First-principles data

We ran r2SCAN on HfSi3C2Ge2 (Pm) and found that its mean atomic volume is 16.4 A^3/atom.
When B2 AuMg (uniaxial strain ∥ [001]: +2.4%) is calculated with PBE, the mean atomic volume is 18.1 A^3/atom. When unstrained AuMg (Pm-3m) is measured, the volume is 17.48 Å³/atom (diffraction).
When PbSi7 (I-42m) is calculated with LDA, the mean atomic volume is 21.8 A^3/atom.
When Pt2HgCoO4 (P2/m) is calculated with MACE-MPA-0 (machine-learned potential), the mean atomic volume is 12.8 A^3/atom.
When GaAl5P3As3 (P3m1) (under biaxial strain of +1% in the (0001) plane) is calculated with r2SCAN, the mean atomic volume is 22.0 A^3/atom.
When InGa3Al2P2As4 (P1) (uniaxial strain ∥ [100]: +1%) is calculated with GFN1-xTB (tight binding), the mean atomic volume is 23.1 A^3/atom.
We ran PBEsol on Sn4CGe3 (Amm2) and found that its mean atomic volume is 25.1 A^3/atom.
When Nb3Sn (Pm-3m) (under an applied pressure of 6 GPa) is calculated with PET-MAD-S 1.6 (machine-learned potential), the mean atomic volume is 18.1 A^3/atom. Measurements on Nb3Sn (Pm-3n) at ambient pressure find a volume of 18.49 Å³/atom (diffraction).
When SnSi5C6 (Cm) (under biaxial strain of +2.4% in the (001) plane) is calculated with PBEsol, the mean atomic volume is 11.5 A^3/atom.
We ran PET-OMat-S (machine-learned potential) on HfSSe (Cm) and found that its mean atomic volume is 24.7 A^3/atom.
When B2 TiOs (Pm-3m) is calculated with SevenNet-0 (machine-learned potential), the mean atomic volume is 14.9 A^3/atom. When TiOs (Pm-3m) is measured, the volume is 14.47 Å³/atom (diffraction).
When orthorhombic tridymite (SiO2) (C2221) (uniaxial strain ∥ [010]: +1.5%) is calculated with revPBE+D3(BJ), the mean atomic volume is 13.2 A^3/atom. Experimentally, unstrained SiO2 (C2221) has a volume of 15.08 Å³/atom (diffraction).
We ran rigid-ion Morse (force field) on CaNiSi2O6 (C2/c) and found that its mean atomic volume is 11.2 A^3/atom. In experiments on it, the volume is 10.88 Å³/atom (diffraction).
We ran PBEsol on HfNbAlC (P-3m1) and found that its mean atomic volume is 15.3 A^3/atom.
When BiSc3N4 (C2/m) is calculated with PET-OMAD-S (machine-learned potential), the mean atomic volume is 12.5 A^3/atom.
When InGa2As3 (Imm2) (under biaxial strain of +0.5% in the (010) plane) is calculated with GFN1-xTB (tight binding), the mean atomic volume is 24.6 A^3/atom.
We ran LDA on t-Te (under biaxial strain of +3% in the (0001) plane) and found that its mean atomic volume is 32.5 A^3/atom. Experimentally, unstrained Te (P3121) has a volume of 34.00 Å³/atom (diffraction).
We ran PBEsol on CoNiSi4 (C2/m) (-1.2% uniaxial strain along [100]) and found that its mean atomic volume is 12.6 A^3/atom.
When TiSiC2 (P63mc) (uniaxial strain ∥ [1-100]: -3%) is calculated with SevenNet-l3i5 (machine-learned potential), the mean atomic volume is 11.7 A^3/atom.
When wurtzite-stannite Cu2ZnSnS4 is calculated with r2SCAN, the mean atomic volume is 19.8 A^3/atom. In experiments on Cu2ZnSnS4 (I-4), the volume is 20.02 Å³/atom (293 K, diffraction).
When PbCdI4 (P3m1) (+3.6% biaxial strain in the (0001) plane) is calculated with PET-OMAD-S+D3(BJ) (machine-learned potential), the mean atomic volume is 36.0 A^3/atom.
When Al7As3Sb4 (Cm) is calculated with PBEsol, the mean atomic volume is 26.3 A^3/atom.
When ordered MoSe0.5Te1.5 (P-3m1) (P-3m1 chemical order, 5% hetero-pairs) is calculated with LDA, the mean atomic volume is 23.5 A^3/atom.
When NbMoN2 (Cm) (under biaxial strain of -1% in the (001) plane) is calculated with PBEsol, the mean atomic volume is 10.0 A^3/atom.
We ran MACE-MPA-0 (machine-learned potential) on Ba2ZrSnO6 (P4/mmm) and found that its mean atomic volume is 15.0 A^3/atom.
When ZrTa4C5 (R-3m) (under biaxial strain of -1.5% in the (0001) plane) is calculated with PET-OMAD-S (machine-learned potential), the mean atomic volume is 11.1 A^3/atom.
When Sr2SnTiO6 (P4mm) is calculated with SevenNet-l3i5 (machine-learned potential), the mean atomic volume is 13.2 A^3/atom.
When NbSiC2 (P63mc) (uniaxial strain ∥ [11-20]: -0.8%) is calculated with PET-OMat-S (machine-learned potential), the mean atomic volume is 12.4 A^3/atom.
We ran PBE on Ga2AlP2Sb (Imm2) and found that its mean atomic volume is 23.7 A^3/atom.
We ran PET-OMat-S (machine-learned potential) on Ag6TeSe5 (P3m1) (uniaxial strain ∥ [0001]: -0.75%) and found that its mean atomic volume is 26.7 A^3/atom.
When PbTaO3 (Pm-3m) is calculated with r2SCAN, the mean atomic volume is 13.3 A^3/atom.
We ran PET-OMAD-S (machine-learned potential) on ordered Sc0.25Al0.75N (P3m1) (under an applied pressure of 8 GPa) and found that its mean atomic volume is 10.9 A^3/atom.